Calculated properties

formula	space group	case	measured	theory	calculated VBM–CBM gap [eV]
La2YNi	P4mm	-	-	r²SCAN+rVV10	0.00
ScCrAs2	R-3m	(11-20)-oriented surface, film thickness 7.5 Å	-	HSE06	0.00
NiSb2O6	P42/mnm	-	NiSb2O6 (tetragonal trirutile, P42/mnm): band gap 3.2 eV (powder, nanostructure, UV-vis absorption)	PBEsol+DMFT	1.90
V6Mo2Mn	C2/m	(001)-oriented surface, film thickness 6.3 Å	-	HSE06	0.00
gallium orthovanadate	Cmcm	(110)-oriented surface, film thickness 13.8 Å	-	HSE06	1.74
hexagonal gadolinium oxysulphide	-	(11-20)-oriented surface, film thickness 7.6 Å	bulk Gd2O2S (P-3m1): optical gap 4.6 eV (roughly, at an unstated temperature)	HSE03	3.18
Pt2Ni	I41/amd	(001) surface, 17.1 Å film	-	r²SCAN+rVV10	0.00
Sr2CuPAs	Cmc21	-	-	HSE06	0.00
AsS2	C2	ultrathin sheet, 3 monolayers	-	HSE06+D3	2.90
MgCd4Se2Te3	Cm	(010) surface, 6.7 Å film	-	HSE06	2.44
Hf2ZnIn	P4/mmm	(110)-oriented surface, film thickness 10.7 Å	-	HISS	0.00
ZrTiGe	I4/mmm	(001)-oriented surface, film thickness 22.3 Å	-	HSE06	0.00